Computed values

Formula & Symmetry & lab value & Theory & Result \\
\hline
monoclinic BaSrI4 & #11 & - & r2SCAN & density ρ 4.85 g cm⁻³; energy relative to competing phases 20 meV/atom; cohesive energy of the solid 3.48 eV/atom \\
C15 HoRh2 & - & - & r2SCAN & incompressibility 173 GPa \\
hexagonal indium monosulfide & #194 & InS (Pnnm): volume 23.29 Å³/atom (diffraction) & r²SCAN+rVV10 & volume per atom 26.4 Å³/atom \\
trigonal YRhWO6 & #163 & - & r2SCAN & density ρ 6.99 g cm⁻³; energy relative to competing phases 50 meV/atom; cohesive energy of the solid 6.22 eV/atom \\